Calculated properties

According to DFT (PBE), rhombohedral La2AlGaO6 in R-3, No. 148 has a ρ_calc of 6.700 g/cc, an average nearest-neighbour interatomic distance of 2.035 Å, an a-axis length of 5.505 Å, a c of 13.33 Å, a mean interatomic distance between gallium and its 6 nearest neighbouring atoms of 2.004 Å and a mean interatomic distance between aluminum and its 6 nearest neighbouring atoms of 1.924 Å. At the PET-OMAD-S+D3(BJ) (machine-learned potential) level, a two-dimensional structure of monoclinic MgZnBr4 in C2/m, No. 12 (2 monolayers) shows a cleavage energy of 0.3 J/m². At the revPBE level, the (010) orthorhombic CsPbBr3 surface in Pnma, No. 62 (6.7 Å thin film) (remark: doubtful: it includes the strain energy of another functional's geometry) shows a surface energy of 0.0 J/m². At the DFT (PBE) level, a neutral Zn vacancy (next to 1 S and 3 Se) in trigonal Cd3Zn3S4Se2 in P3m1, No. 156 (36-atom host supercell, chemical potentials taken from the elemental phases) shows an E_f of 3.5 eV. According to rigid-ion Morse (force field), the (110) cubic MgO surface in Fm-3m, No. 225 (13.5 Å thin film) has a surface energy of 2.0 J/m². When MgO (Fm-3m) is measured, the mean surface energy is 1 J/m² (298 K, in vacuum or inert gas). At the PBE+D3(BJ) level, the (100) tetragonal K4OI2 surface in I4/mmm, No. 139 (5.4 Å thin film) shows a VBM depth below vacuum of 2.7 eV. At the DFT (PBEsol) level, the (11-20) surface of wurtzite CdS in P63mc (8.2 Å film) shows a VBM depth below vacuum of 6.1 eV. When CdS (P63mc) is measured, the ionisation energy is 7.26 eV (photoemission). At the DFT (PBEsol) level, cubic Ni in Fm-3m, No. 225 shows an a-axis length of 3.462 Å, a ρ_calc of 9.398 g/cc, an average nearest-neighbour interatomic distance of 2.448 Å and a mean interatomic distance between nickel and its 12 nearest neighbouring atoms of 2.448 Å. When it is measured, a = 3.524 Å (fcc) and the density is 8.9 g/cm³ (fibre).